DFT results

(1 1 1)-oriented Gd2IrHg surface [Fm-3m] | r2SCAN+rVV10 | surface energy: 1.2 J/m²
Ca2RhCu3 [Cm] | r2SCAN | density: 5.69 g/cm³ | energy above competing phases: 106 meV/atom | cohesive energy: 3.70 eV/atom | states at Fermi level: 0.45 per eV per atom
sodium orthoplumbate [P-1] | r2SCAN | volume: 15 Å³ per atom
MgPdTe [F-43m] | r2SCAN with spin-orbit coupling | inversion energy by r2SCAN (negative if inverted): -1.41 eV
tetragonal LaVO4 [I41/amd] | HSE06 | calculated band gap: 4.6 eV [observed: LaVO4 (monoclinic monazite, P21/c): band gap = 3.5 eV (powder)]
lithium zinc phosphide [F-43m] | r2SCAN | volume: 15 Å³ per atom [observed: volume = 16.08 Å³/atom (diffraction)]
Ni2GaGe [P21] | r2SCAN+rVV10 | net moment: 0.0 μB per atom
Mg2Cd2Te3Se [Cmm2] | HSE06 | calculated least direct gap: 2.20 eV
Cd2SnO4 [Pbam] | r2SCAN+rVV10 | net moment: 0.0 μB per atom
Mg2VO3 [P-3m1], start: HSE06 | spin-polarised G0W0 from HSE06 | margin from the conduction edge up to the lowest empty d level by G0W0 from HSE06: 1.25 eV
Th4PS3 [Pm-3m] | r2SCAN | calculated band gap: 0.0 eV
K2Se2 [P-62m] | diffusion Monte Carlo on cohesion (with LDA's fixed nodes) | cohesive energy by diffusion Monte Carlo: 2.84 eV per atom
Cs2TlAgF6 [Fm-3m] | r2SCAN+rVV10 | bulk modulus: 53 GPa
(1 0 1)-oriented Zn5SeS4 surface [I-4m2] | r2SCAN | surface energy: 0.6 J/m²
Tl2CN2 [P-1] | HSE06+D3 | volume: 20 Å³ per atom
Pu3Cu2Si3 [Cmcm] | r2SCAN | bulk modulus: 87 GPa
Cu2CdSiTe2Se2 [Fmm2] | r2SCAN | volume: 25 Å³ per atom
KAlH4 [P4/mmm] | r2SCAN | shear modulus: 22 GPa | Young's modulus: 54 GPa
(01-15)-oriented Sb8Se3 surface [R-3m] | r2SCAN+rVV10 | surface energy: 0.5 J/m²
Ga2GeSe [I-42d] | AFQMC on cohesion (against r2SCAN) | correction by AFQMC to the cohesive energy: 0.11 eV per atom
AgHg2GaS4 [I-42m] | HSE06 | calculated band gap: 1.2 eV
(1 1 0)-oriented ZrPdSn surface [F-43m] | r2SCAN | surface energy: 1.8 J/m²
Mg2ZnP2 [P3m1] | G0W0 from r2SCAN, before the exciton | calculated band gap by G0W0, before the exciton: 1.89 eV
rubidium pentafluoroantimonate [Cmcm] | r2SCAN | net moment: 0.0 μB per atom